Computed values

ordered GeSe0.5Te0.5 (space group No. 11), two-dimensional (2D) nanosheet, 1 ML by rev-vdW-DF2 => electron affinity 3.86 eV
ordered CdSe0.5Te0.5(11-20) (space group No. 156), 4.5-Å-thick slab by PBEsol => ionization energy 5.76 eV
ordered SnS1.25Se0.75 (space group No. 160) by HSE06 => calculated widest gap near the Fermi level 1.444 eV, calculated gap between filled and empty levels 1.444 eV; vs observed: SnS1.25Se0.75 (alloy, P-3m1): optical gap 1.71 eV (300 K, piezoreflectance)
MoTiN2(11-20) (space group No. 187), 7.1-Å-thick slab by PBE => work function 3.69 eV
Ti2HfN3 (space group No. 139), B-for-N substitution (B_N) (next to 4 Hf and 2 Ti), 1 of 15 replaced by PBEsol => density of states within about 0.4 eV of the Fermi level 0.383 states/eV per atom
VSiC2 (space group No. 156) by LDA => calculated band gap 0.00 eV
gray tin (tin), (111) surface plane, 7.5 Å thick hydrogen-passivated film by PBEsol => distance between the film's outermost nuclei other than H 4.587 Å, shortest distance between two atoms other than H 2.803 Å
ordered Mg0.2Cd0.8Se (space group No. 8) by LDA => mean electron mass 0.08 m_e
H4CdZnO4 (space group No. 10) by rev-vdW-DF2 => calculated band gap 1.88 eV
Cu2YGe2 (space group No. 139) by PBEsol => lattice constant a 4.009 Å, lattice constant c 10.21 Å, density 7.311 g/cm³, mean distance to the nearest neighbour 2.542 Å, shortest distance between two atoms 2.406 Å; vs observed: a = 4.035, c = 10.303 Å (CeAl2Ga2 type)
GeTe (germanium telluride), two-dimensional (2D) nanosheet by PBE => electron affinity 3.39 eV
ordered In0.8Ga0.2Sb (space group No. 82), neutral In on the Sb site (In_Sb) (next to 4 In), supercell size: 30 atoms, reference: pure elements by PET-OMat-S (machine-learned potential) => defect formation energy 1.25 eV